Q: What does GGA-PBEsol give for monoclinic Ga1 In1 Te3 [C2/m]?
A: The volume per atom is 31 A^3/atom.

Q: What does r²SCAN+D3(BJ) give for HfPtSe4 [C2/m] (-0.8% biaxial strain in the (100) plane) (remark: doubtful: the gap is so narrow that the bands may be crossed or inverted)?
A: The calculated VBM–CBM gap is 0.1 eV.

Task: estimate the GW (G₀W₀@PBE) result for trigonal Cu2 Ga1 In1 O4 [P-3m1] (uniaxial [0001] strain of +1%).
Answer: calculated minimum vertical band gap 2.174 eV

Q: What does GGA-PBE give for a freestanding sheet of Hf1 S4 Sn1 (using the TiSnS4 cell parameters)?
A: The average nearest-neighbor distance is 2.541 Å, the thickness t measured between outermost atomic centres is 3.014 Å and the average distance from the Hf site to its 6 nearest neighbors is 2.553 Å.

Task: estimate the GGA-PBEsol result for tetragonal Ge2 Si1 Zr1 [P-4m2].
Answer: volume per atom 24 A^3/atom

Task: estimate the PBE+U result for cubic Fe6 In1 O8 [Fm-3m].
Answer: volume per atom 15 A^3/atom

Q: What does GGA-PBEsol give for cubic Cr4 Fe1 Mn1 S8 [F-43m] (uniaxial [110] strain of -1%) (remark: not the ground state)?
A: The net spin moment is 1.4 μ_B/atom.

Task: estimate the Stillinger-Weber (force field) result for trigonal Hg1 S2 Zn1 [P3m1] ((10-10)-plane biaxial strain: +1%, cell clamped out of plane).
Answer: strain energy per atom 2.569 meV atom⁻¹ and mean in-plane stress σ∥ (positive = tensile) 1.778 GPa

Task: estimate the SevenNet-l3i5 (machine-learned potential) result for rhombohedral C3 Si2 Zn2 [R3m] (remark: without LO-TO splitting).
Answer: highest Γ-point phonon frequency 830 cm-1

Q: What does WC give for YNb3C3 [P-6m2] (+3% biaxial strain in the (0001) plane, other dimensions held)?
A: The DOS within ~0.2 eV of EF is 1.066 states/eV per atom.

Q: What does GGA-PBE give for tetragonal Cu1 Fe2 O6 Sr3 [P4/mmm] (uniaxial [100] strain of +2.25%)?
A: The c-axis lattice parameter is 10.59 Å, the theoretical density is 5.314 g/cm3, the average nearest-neighbor distance is 2.130 Å, the shortest Cu nearest-neighbour distance is 1.955 Å, the longest Cu bond length in the first coordination shell is 2.016 Å and the average Poisson strain is -0.610 %.

Task: estimate the GGA-PBE result for tetragonal iron disilicide [P4/mmm] (remark: without LO-TO splitting).
Answer: highest Γ-point phonon frequency 540 cm-1

Q: What does PBE0 give for rhombohedral Mg1 S2 [R-3m] (initial space group R-3m)?
A: The calculated minimum vertical band gap is 2.867 eV.

Experiment gives Cu1 Ga1 S1 Se1 (I-42d) a band gap of 2.08 eV (experimental value quoted from Samanta).
Q: What does r²SCANh give for monoclinic Cu1 Ga1 S1 Se1 [Cc]?
A: The calculated VBM–CBM gap is 1.6 eV.

Task: estimate the r²SCAN result for cubic Hf1 O6 Sn1 Sr2 [Fm-3m] (using the Sr2HfGeO6 cell parameters).
Answer: εs 29

Task: estimate the GGA-PBEsol result for half-Heusler HfPtGe.
Answer: cell parameter a 6.106 Å, theoretical density 13.02 g/cm3 and average nearest-neighbor distance 2.644 Å

Task: estimate the GGA-PBE result for rhombohedral Ge1 S3 Sr1 [R3m] (remark: doubtful: it includes the strain energy of another functional's geometry).
Answer: heat of formation -0.5 eV atom⁻¹

Task: estimate the PET-MAD-S 1.6 (machine-learned potential) result for monoclinic Hf1 N4 Sn1 Zn2 [Pc] (uniaxial [010] strain of +0.75%).
Answer: volume per atom 13 A^3/atom

Q: What does GGA-PBE give for rhombohedral Al1 Fe1 La2 O6 [R-3] ((0001) in-plane biaxial strain of +1%)?
A: The net spin moment is 0.5 μ_B/atom.

Q: What does rSCAN give for MoNi [P4/mmm] (-0.8% biaxial strain in the (001) plane)?
A: The DOS within ~0.2 eV of EF is 0.994 states/eV per atom and the average band velocity magnitude at EF is 4.146 10⁵ m/s.

Task: estimate the GGA-PBEsol result for rhombohedral Li2 N1 P1 Zn2 [R3m].
Answer: heat of formation -0.3 eV atom⁻¹

Q: What does rev-vdW-DF2 give for monoclinic Ge4 S1 Se3 [Pm] (at 2 GPa)?
A: The average electron effective mass is 0.19 m_e.

Q: What does rigid-ion Morse (force field) give for MnZn5O6 [P3m1] (remark: without LO-TO splitting)?
A: The highest Γ-point phonon frequency is 658 cm-1.

Q: What does GGA-PBEsol give for InAlAsSb [Pmm2] (at 2 GPa)?
A: The DOS within ~0.2 eV of EF is 0.387 states/eV per atom.